DFT results

1. BaBiNaO$_6$Ti in F-43m, #216, at 6 GPa: CHGNet 0.3.0 (machine-learned potential) volume 13.2 Å³ per atom
2. NbO$_6$RuSr$_2$ in I4/m, #87, +0.75% biaxial strain in the (001) plane: PBEsol+D3(BJ)-ATM volume 12.3 Å³ per atom
3. ordered In$_{0.25}$Ga$_{0.75}$P in R3m, #160: PET-OMAD-S (machine-learned potential) volume 21.4 Å³ per atom
4. orthorhombic tridymite (O$_2$Si) in C222$_1$, #20: PBE volume 15.7 Å³ per atom [expt.: volume 15.08 Å³/atom (diffraction)]
5. MgCdS2 in R3m, +3% biaxial strain in the (10-10) plane: PBEsol volume 24.3 Å³ per atom
6. NiV2S4 in C2/m: r2SCAN+rVV10 volume 14.6 Å³ per atom
7. NbO$_8$TiW$_2$ in Cmm2, #35: PBE volume 11.4 Å³ per atom
8. Al$_3$AsP$_2$ in P3m1, #156, -3.6% uniaxial strain along [0001]: PBE volume 21.3 Å³ per atom